DFT (PBEsol) predicts that the (111) surface of W [Pm-3n] (6.9 Å film) has a work function of 4.48 eV. In experiments on W (Im-3m), the work function is 4.46 eV (single crystal, (111) face, field emission).

PET-MAD-S 1.6+D3(BJ) (machine-learned potential) gives an isolated sheet of indium gallium selenide (InGaSe2) [R3m, No. 160] (3 ML) a cleavage energy of 0.32 J/m2.

DFT (PBE) gives niobium carbide (NbC) [P63/mmc, No. 194] a volume of 11.3 Å³/atom. When NbC (Fm-3m) is measured, the volume is 11.16 Å³/atom (diffraction).

DFT (PBEsol) gives cadmium mercury selenide (CdHg3Se4) [P-42m, No. 111] (at a (001) biaxial strain of -0.5%) a lattice constant a of 6.102 Å and a lattice constant c of 6.178 Å.

DFT (PBEsol) predicts that zirconium nickel germanide (ZrNiGe2) [Pmn21, No. 31] (remark: doubtful: it includes the strain energy of another functional's geometry) has an energy of formation of -0.52 eV/atom.

vdW-DF-cx gives the Sb_Nb defect in niobium tungsten selenide (NbWSe4) [P-6m2, No. 187] (substituted fraction x = 1/4) a substitution energy of 3.91 eV.

DFT (PBE) gives a (11-20) slab of GaAl4As4Sb [R3m, No. 160] (d_slab = 6.2 Å) an ionization energy of 5.13 eV.

PBE+D4 gives a (110) slab of B3 ZnO (d_slab = 11.5 Å) an electron affinity of 4.92 eV. Experiment gives ZnO (wurtzite, P63mc) an electron affinity of 4.57 eV (298 K).